- Al₃Hf₂Os [P6₃/mmc]: optB88-vdW density of states within about 0.4 eV of the Fermi level 0.649 states/eV per atom
- AuCuNiSr [Pm], (1+1) SL: PET-OMat-S (machine-learned potential) bulk modulus 59 GPa
- aluminium niobate (AlNbO₄) [Fd-3m]: TASK (remark: doubtful) hole mass (harmonic mean over directions) 1.830 m_e
- 6R-tantalum(IV) sulfide: LDA volume 17.9 Å³/atom; vs expt.: TaS2 (Fmm2): volume = 35.06 Å³/atom (diffraction)
- Ta2CSeTe, sheet: rev-vdW-DF2 density of states within about 0.2 eV of the Fermi level 0.190 states/eV per atom
- chalcopyrite-type zinc tin antimonide: LDA+U computed band gap 0.00 eV; vs expt.: band gap = 0.4 eV (chalcopyrite, 298 K)
- AgAuF₂O₄Sr₄ [C2/m]: PBEsol mean electron effective mass 1.06 m_e
- IrPtRh₆ [P4/mmm], (1+1) SL: r2SCAN formation energy -0.02 eV/atom
- CrMoP₂ [P-3m1], (1+1) SL: PBEsol formation energy -0.64 eV/atom
- Nb₆STe [Pm-3], (1+1) SL: r2SCAN+SOC volume 17.3 Å³/atom
- CaMgRb₂Sb₂ [P-4m2]: HSE06 formation energy -0.78 eV/atom
- CoNi3S4 [P-43m]: PET-OMat-S (machine-learned potential) formation energy -0.36 eV/atom
- CuGeNiZn₂ [P2/m], (1+1) SL: PBEsol density of states within about 0.4 eV of the Fermi level 0.281 states/eV per atom, shear modulus (Hill average) 60.60 GPa, Young's modulus (Hill average) 156.8 GPa, Poisson's ratio (Hill average) 0.294, longitudinal speed of sound in a polycrystal 5.136 km/s, transverse speed of sound in a polycrystal 2.775 km/s
- SrPd2GaSi [P4/nmm]: PBEsol volume 18.7 Å³/atom
- AgCuMg₄Ru₂ [P4/mmm], (2+2) SL: PET-OMAD-S (machine-learned potential) volume 15.2 Å³/atom
- InGaP2 [P-421m], 2 + 2 superlattice: MACE-MPA-0 (machine-learned potential) volume 24.9 Å³/atom
- LaCuAu2 [Cmcm]: PBEsol formation energy -0.47 eV/atom
- Ag2Ga [Cmcm]: r2SCAN volume 16.9 Å³/atom
- NaLiSc2S4 [P3m1], 3 + 3 superlattice: r2SCAN formation energy -2.01 eV/atom
- Ti2MgZnGa2 [P-3m1], 2 + 2 superlattice: PBEsol bulk modulus 105 GPa
- CaMgSn2O6 [Amm2], 1 + 1 superlattice: HSE06 volume 11.5 Å³/atom
- ZnSnGePAs [P1]: HISS volume 21.7 Å³/atom
- CsKAu2Cl8 [C2], 1 + 1 superlattice: r2SCAN (remark: doubtful) mean electron effective mass 6.76 m_e
- Hf₂Mg [R-3m]: LAK (remark: doubtful: it includes the strain energy of another functional's geometry) formation energy 0.05 eV/atom